Simulation summary

## Ca2CuAuGa in #8
r2SCAN-L results
density of states within about 0.4 eV of the Fermi energy: 0.486 states/eV per atom

## CaMgSe2 in #166
LDA results
cell volume per atom: 21.9 Å³ per atom

## Si3Ge5 in Amm2
r²SCAN results
mass density: 4.280 g/cc
average nearest-neighbor distance: 2.398 Å
a-axis lattice constant: 3.946 Å
cell length b: 7.887 Å
unit-cell parameter c: 11.15 Å
average Si-site bond length (4 nearest neighbors): 2.396 Å

## Mg2SeTe in #122, (001) in-plane biaxial strain of -2.4%
HSE06 results
theoretical smallest direct gap: 3.354 eV

## YScO4 in #8
MACE-MPA-0 (machine-learned potential) results
ΔH_f: -3.04 eV atom⁻¹

## CsBe4As3 in P4/mmm
MS0 results
theoretical band-gap energy: 0.93 eV

## VMnCd in #107
r²SCAN results
mass density: 8.307 g/cc
average nearest-neighbor distance: 2.507 Å
a-axis lattice constant: 3.003 Å
unit-cell parameter c: 9.681 Å
average Cd-site bond length (14 nearest neighbors): 2.912 Å

## SrAl2Sb2 in #166
PET-OMat-S (machine-learned potential) results
second-order elastic constant C44: 28.41 GPa
VRH Poisson's ratio: 0.242
longitudinal sound velocity v_l (polycrystalline): 4.294 km s⁻¹
v_t (polycrystal): 2.506 km s⁻¹
elastic-constant Debye temperature T_D: 264.7 K

## InAl3N4 in P3m1, +3% uniaxial strain along [0001]
r²SCAN results
mean strain normal to the load axis: -0.599 %

## TaC in #189
r2SCAN+D3(BJ) results
cell volume per atom: 12.0 Å³ per atom
lab value: TaC (Fm-3m): volume = 11.04 Å³/atom (diffraction)

## BaSrCa2O2S2 in P3m1
r²SCAN results
remark: doubtful
directionally averaged hole effective mass (harmonic mean): 7.438 m_0

## tetragonal TiIr
PBEsol results
basal-plane ρλ: 7.030 10⁻¹⁶ Ω m²
(ρλ)_c: 5.007 10⁻¹⁶ Ω m²

## Nb2RuMo in C2/m
LDA results
theoretical band-gap energy: 0.00 eV

## WFe2Ni in #123, pressure: 2.5 GPa
PBEsol+DMFT results
maximum PM-phase persistent d-shell moment: 0.621 Bohr magnetons
maximum instantaneous local moment of a d shell: 1.867 Bohr magnetons
quasiparticle mass enhancement: 1.841

## HfVTi2N4 in #25
optB86b-vdW results
cell volume per atom: 9.8 Å³ per atom

## Nb4AsP3 in C2, +0.75% biaxial strain in the (001) plane
PET-OMat-S (machine-learned potential) results
strain energy E_s: 2.258 meV atom⁻¹
mean in-plane stress σ_∥ (positive = tensile): 2.861 GPa

## TaNb2Ti2N5 in #156, at the lattice parameters of TaNb2V2N5
r²SCAN results
density of states within about 0.2 eV of the Fermi energy: 0.452 states/eV per atom

## Al2C3N6 in #167
LDA results
average electron effective mass: 1.01 m_0

## Sr2AgAs in #166
MACE-MPA-0 (machine-learned potential) results
ΔH_f: -0.69 eV atom⁻¹

## ReTe2 in #194
r2SCAN+rVV10 results
cell volume per atom: 26.3 Å³ per atom

## Cs2Ag2SeTe in P-6m2
HISS results
theoretical smallest direct gap: 1.170 eV
directionally averaged hole effective mass (harmonic mean): 0.259 m_0

## InGaZnO4 in #160, -3% uniaxial strain parallel to [11-20]
PET-OMat-S (machine-learned potential) results
strain energy E_s: 5.468 meV atom⁻¹
longitudinal stress in uniaxial tension (+) or compression (−): -4.825 GPa

## inverse perovskite Ca3SnO, +1.5% (111) biaxial strain, out-of-plane dimension fixed
rSCAN results
strain energy E_s: 4.849 meV atom⁻¹
mean in-plane stress σ_∥ (positive = tensile): 2.111 GPa

## wurtzite CdSe in #186, pressure: 6 GPa
r²SCAN results
volume change: -8.912 %

## Ca2ThS4 in #65
HLE17 results
average electron effective mass: 2.48 m_0

## Ga4Al3PAs6 in #160, +1.5% uniaxial strain parallel to [0001]
PBEsol results
remark: without LO-TO splitting
ω_max(Γ): 401 cm^-1

## ScInBiO2 in #107, (001) in-plane biaxial strain of -1.2%
MACE-MPA-0 (machine-learned potential) results
remark: without LO-TO splitting
ω_max(Γ): 552 cm^-1

## BaSrNi2O6 in #225
LAK results
remark: doubtful: it includes the strain energy of another functional's geometry
alloy formation enthalpy from the Pm-3m parent compounds SrNiO3 and BaNiO3: 11.28 meV atom⁻¹

## AgCd2InS4 in #121, (001) in-plane biaxial strain of -3%
HLE16 results
average electronic part of the relative permittivity: 4.569
directionally averaged long-wavelength refractive index: 2.138

## Sc3AlSi2 in #71
optPBE-vdW results
density of states within about 0.2 eV of the Fermi energy: 0.612 states/eV per atom
modulus of rigidity (Hill average): 60.52 GPa
Hill Young's modulus E_H: 148.5 GPa
VRH Poisson's ratio: 0.227
longitudinal sound velocity v_l (polycrystalline): 7.340 km s⁻¹
v_t (polycrystal): 4.362 km s⁻¹

## CaGe4O9 in #5, +1% (010) biaxial strain, out-of-plane dimension fixed
r²SCAN results
lowest q = 0 optical phonon frequency ν_opt (minus sign if imaginary): 101.6 cm^-1
average electronic part of the relative permittivity: 3.280
directionally averaged long-wavelength refractive index: 1.811

## SbGaO3 in #54
PBEsol results
cell volume per atom: 13.3 Å³ per atom